revPBE+D3(BJ) gives alpha′-Ag₃In in Pm3̄m (biaxial ε∥ = +1.5%, (110) plane) a volume of 17.8 Å³ per atom. In the lab, unstrained Ag3In (Pm-3m) shows a volume of 17.79 Å³/atom (diffraction). SevenNet-0 (machine-learned potential) predicts that cubic K₄SnTe₄ in P4̄3m (remark: without LO-TO splitting) has a highest zone-center phonon of 145 cm⁻¹.